Crystal, Symmetry, Case, Theory, Remark, Result, experimental value
BaPd2As2, P2/m, "neutral As vacancy, 30-atom cell", PBE, -, average DOS within approximately ±0.4 eV of the Fermi level 0.461 states/eV per atom, -
monoclinic ordered Zr₀.₅Ti₀.₅Te₂, "P2/m, #10", "Al-for-Ti substitution, on 1 of 4 sublattice sites", PBE, -, average DOS within approximately ±0.4 eV of the Fermi level 0.408 states/eV per atom, -
Nb4C2PS, P-6m2, "neutral S-on-P antisite, under +2.4% of biaxial strain in the (0001) plane, 32-atom cell", PBEsol, -, average DOS within approximately ±0.4 eV of the Fermi level 0.400 states/eV per atom, -
pyrite-type RhSe2, Pa-3, "Sb substituting for Se, 12.5% Sb", PBE, -, average DOS within approximately ±0.4 eV of the Fermi level 0.575 states/eV per atom, -
Pd3Ni3GeSi2, P3, "Bi substituting for Si (next to 3 Ni and 6 Pd), 1 in 6", AM05, -, average DOS within approximately ±0.4 eV of the Fermi level 0.271 states/eV per atom, -
hexagonal iron palladium (FePd), "P6₃/mmc, #194", -, PBEsol, -, average DOS within approximately ±0.4 eV of the Fermi level 0.966 states/eV per atom; spin polarization near E_F -62.03 %; maximum atom-resolved spin moment 2.840 μ_B, "FePd (P4/mmm): ordered moment 3.01 μB (for Fe, extrapolated from room temperature to 0 K, by neutron diffraction)"
SrAl2Si2, P-3m1, "Sn substituting for Al, 1 in 12", PBE, -, average DOS within approximately ±0.4 eV of the Fermi level 0.161 states/eV per atom, -
rhombohedral CSi₇, "R3m, #160", "H-for-C substitution, on 1 of 4 sublattice sites", GFN1-xTB (tight binding), -, average DOS within approximately ±0.4 eV of the Fermi level 0.118 states/eV per atom, -
orthorhombic NiCuAl, "Imm2, #44", "neutral Al vacancy defect, 27-atom supercell", PBE, -, average DOS within approximately ±0.4 eV of the Fermi level 0.439 states/eV per atom, -
trigonal Nb₄WCN₄, "P3m1, #156", "neutral Nb vacancy defect (site 2 of 4), 40-atom supercell", PBEsol, -, average DOS within approximately ±0.4 eV of the Fermi level 0.181 states/eV per atom, -
cubic Be₄NiSi, "F4̄3m, #216", "neutral Ni vacancy defect, 24-atom supercell", PBE, -, average DOS within approximately ±0.4 eV of the Fermi level 0.237 states/eV per atom, -
tetragonal ditantalum silicide (Ta₂Si), "I4/mcm, #140", -, LAK, -, average DOS within approximately ±0.4 eV of the Fermi level 0.516 states/eV per atom, -
monoclinic Be₂₄HfMn, "C2/m, #12", -, PBE, -, average DOS within approximately ±0.4 eV of the Fermi level 0.207 states/eV per atom; spin polarization near E_F -1.44 %; maximum atom-resolved spin moment 2.337 μ_B, -
trigonal YSc₂N₃, "P3̄m1, #164", "neutral H interstitial, 36-atom supercell", PBEsol, -, average DOS within approximately ±0.4 eV of the Fermi level 0.067 states/eV per atom, -
delta-hafnium(III) nitride, -, "neutral N vacancy defect, 32-atom supercell", PBE, -, average DOS within approximately ±0.4 eV of the Fermi level 0.323 states/eV per atom, -
tetragonal NbCo₂Al, "P4/mmm, #123", "neutral Al on the Nb site, 32-atom supercell", rSCAN, -, average DOS within approximately ±0.4 eV of the Fermi level 0.701 states/eV per atom, -
hexagonal molybdenum mononitride (MoN), "P6₃/mmc, #194", -, vdW-DF-cx, -, average DOS within approximately ±0.4 eV of the Fermi level 0.416 states/eV per atom, -
NaTl-type LiZn, "Fd3̄m, #227", "Ga-for-Zn substitution, on 1 of 16 sublattice sites", LDA, -, average DOS within approximately ±0.4 eV of the Fermi level 0.284 states/eV per atom, -
orthorhombic PtPdSi₂, "Pmn2₁, #31", "Sb-for-Si substitution (site 2 of 2), 25% Sb doping", PBE, -, average DOS within approximately ±0.4 eV of the Fermi level 0.347 states/eV per atom, -
TaMoS2Te2, P-6m2, "Sb substituting for Mo, 1 in 4", rev-vdW-DF2, doubtful, average DOS within approximately ±0.4 eV of the Fermi level 0.575 states/eV per atom, -
cubic ordered Ta₀.₂₅Nb₀.₇₅, "Fm3̄m, #225", -, r2SCAN, -, average DOS within approximately ±0.4 eV of the Fermi level 1.332 states/eV per atom, -
rhombohedral BiRuO₃, "R3c, #161", -, PBE, doubtful, average DOS within approximately ±0.4 eV of the Fermi level 0.564 states/eV per atom, -
Co9S8, I4/mmm, -, r²SCAN+rVV10, -, average DOS within approximately ±0.4 eV of the Fermi level 0.433 states/eV per atom, -
orthorhombic metallic silver (Ag), "Cmcm, #63", -, PBE+D3(BJ), -, average DOS within approximately ±0.4 eV of the Fermi level 0.260 states/eV per atom, -
orthorhombic nickel monoboride (NiB), "Cmcm, #63", "neutral Ni vacancy defect, 24-atom supercell", PBE, -, average DOS within approximately ±0.4 eV of the Fermi level 0.343 states/eV per atom, -
trigonal SnGe₂, "P3m1, #156", "neutral Sn vacancy defect (site 1 of 2), 24-atom supercell", PBEsol, -, average DOS within approximately ±0.4 eV of the Fermi level 0.296 states/eV per atom, -
hexagonal zirconium(III) chloride (ZrCl₃), "P6₃/mcm, #193", "neutral Cl vacancy defect, 24-atom supercell", LDA, doubtful, average DOS within approximately ±0.4 eV of the Fermi level 0.434 states/eV per atom, -
Pt2ZnAg, P4/mmm, -, r²SCAN+SOC, -, average DOS within approximately ±0.4 eV of the Fermi level 0.425 states/eV per atom, -
trigonal ordered Ge₀.₂₅Si₁.₇₅C, "P3m1, #156", "neutral Si vacancy defect (site 6 of 7), 36-atom supercell", rev-vdW-DF2, -, average DOS within approximately ±0.4 eV of the Fermi level 0.152 states/eV per atom, -
AgO, P42/mmc, "Li substituting for Ag, 25% Li", PBEsol, "doubtful: the average over energy may be far from the value at the Fermi level itself, and can even change the other way", average DOS within approximately ±0.4 eV of the Fermi level 0.337 states/eV per atom, -
trigonal NbWAl₁₀, "P312, #149", -, PBEsol, doubtful, average DOS within approximately ±0.4 eV of the Fermi level 0.295 states/eV per atom, -
In5AlN2Sb4, Pm, "Ge substituting for In (site 3 of 5), 20% Ge", PBE, -, average DOS within approximately ±0.4 eV of the Fermi level 0.297 states/eV per atom, -